DFT results

Formula; Space group; System; Method; Volume [Å³/atom]; lab value
Ga2O3; Pbcn; +2% uniaxial strain along [001]; MACE-MPA-0 (machine-learned potential); 9.8; unstrained Ga2O3 (C2/m): volume 10.44 Å³/atom (273 K, diffraction)